Q: What does PBEsol+SOC give for Cu5Fe in Cmmm, orthorhombic?
A: The magnetic moment per atom is 0.46 μB per atom.

Q: What does PBEsol give for Fe4Pt3Ag2 in C2/m, monoclinic?
A: The magnetic moment per atom is 1.41 μB per atom.

Q: What does PBEsol give for MnPt in Amm2, orthorhombic (remark: not the ground state)?
A: The magnetic moment per atom is 1.94 μB per atom.

Q: What does v2-sregTM give for CrPb in P213 (remark: not the ground state)?
A: The magnetic moment per atom is 1.75 μB per atom.

Q: What does OFR2 give for Fe5Co3B8 in Cm, monoclinic?
A: The magnetic moment per atom is 0.38 μB per atom.

Task: estimate the PBEsol result for Ce2O2S in P-3m1, trigonal (+1% biaxial strain in the (0001) plane) (remark: doubtful: the smearing may have much effect on the result).
Answer: magnetic moment per atom 0.40 μB per atom

Task: estimate the AM05 result for Fe in Fm-3m, cubic (spins parallel).
Answer: magnetic moment per atom 0.00 μB per atom
Experimentally, Fe (bcc, Im-3m) has a saturation moment per atom of 2.18 μB (derived from saturation magnetisation).

Q: What does r²SCAN give for MnFe5GeGa in Amm2, orthorhombic (+0.5% uniaxial strain along [010])?
A: The magnetic moment per atom is 1.78 μB per atom.

Q: What does HSE06 give for RhCo3Ni2Pt6 in I4/mmm, tetragonal?
A: The magnetic moment per atom is 1.03 μB per atom.

Q: What does LDA give for MnGe in P213?
A: The magnetic moment per atom is 0.86 μB per atom.
As measured, it has a saturation moment per atom of 1 μB (cubic B20 (FeSi type), ceramic, high-field magnetisation).

Q: What does LDA give for CoGaGe in P4/nmm, tetragonal (-2.4% biaxial strain in the (001) plane) (remark: doubtful: the smearing may have much effect on the result)?
A: The magnetic moment per atom is 0.00 μB per atom.

Q: What does BEEF-vdW give for Sr2Co3O5 in Immm, orthorhombic?
A: The magnetic moment per atom is 0.71 μB per atom.

Task: estimate the r2SCAN+SOC result for Ba2LaCoO6 in Fm-3m, cubic.
Answer: magnetic moment per atom 0.20 μB per atom

Task: estimate the PBEsol result for CrRuP in Pnma, orthorhombic (+2.4% biaxial strain in the (001) plane, other dimensions held).
Answer: magnetic moment per atom 0.00 μB per atom

Q: What does HSE06 give for FeCuSb2O6 in R3, rhombohedral?
A: The magnetic moment per atom is 0.50 μB per atom.

Q: What does rev-vdW-DF2 give for Cu2CdSnO4 in C2, monoclinic?
A: The magnetic moment per atom is 0.00 μB per atom.

Q: What does WC give for MgMn2C in R3m?
A: The magnetic moment per atom is 1.00 μB per atom.

Q: What does optB86b-vdW+U give for U3O8 in P-62m, hexagonal (started as P-62m)?
A: The magnetic moment per atom is 0.18 μB per atom.

Q: What does r2SCAN+D3(BJ) give for Ti2Cu3 in P4/nmm, tetragonal (+3.6% biaxial strain in the (001) plane)?
A: The magnetic moment per atom is 0.07 μB per atom.

Task: estimate the HSE06 result for Sr3TiFe2O9 in P4/mmm, tetragonal (-0.8% uniaxial strain along [110]).
Answer: magnetic moment per atom 0.53 μB per atom

Q: What does PBEsol give for NaPrRuH6 in P4_2/mmc, tetragonal?
A: The magnetic moment per atom is 0.22 μB per atom.

Task: estimate the revTPSS result for Y2TiNiSi2 in P-4m2.
Answer: magnetic moment per atom 0.17 μB per atom

Task: estimate the PBEsol result for VAu4 in C2/m, monoclinic (+1.2% shear strain between [010] and [100]).
Answer: magnetic moment per atom 0.00 μB per atom
Experimentally, unstrained VAu4 (I4/m) has a saturation moment per atom of 0.2013 μB (pulsed-field magnetization).

Task: estimate the r²SCAN result for MoMnIrGe in F-43m, cubic (+2% uniaxial strain along [001], other dimensions held) (remark: doubtful).
Answer: magnetic moment per atom 0.52 μB per atom

Q: What does r2SCAN+rVV10 give for Sr2NiTaO6 in Fm-3m, cubic (spins ferromagnetic)?
A: The magnetic moment per atom is 0.10 μB per atom.

Q: What does BLYP give for Co2AgNi5 in P2, monoclinic?
A: The magnetic moment per atom is 0.79 μB per atom.

Task: estimate the r²SCAN result for FrRbMnF5 in Pmmm.
Answer: magnetic moment per atom 0.00 μB per atom

Q: What does HSE06 give for NiVO4 in P2/c, monoclinic (at 4.5 GPa)?
A: The magnetic moment per atom is 0.17 μB per atom.

Task: estimate the PBEsol result for Mo2Ru7Co3 in Pm, monoclinic (+2.25% shear strain between [100] and [010]).
Answer: magnetic moment per atom 0.03 μB per atom

Task: estimate the SCAN+rVV10 result for RuNi2Pt2Pd in P4/mmm, tetragonal (+2% biaxial strain in the (001) plane) (remark: doubtful).
Answer: magnetic moment per atom 0.29 μB per atom

Task: estimate the r²SCAN result for CoNi5 in Cmmm, orthorhombic (on the lattice of CoPd5).
Answer: magnetic moment per atom 1.02 μB per atom

Task: estimate the HSE06 result for Cs3ErV2O8 in P-3m1, trigonal.
Answer: magnetic moment per atom 0.21 μB per atom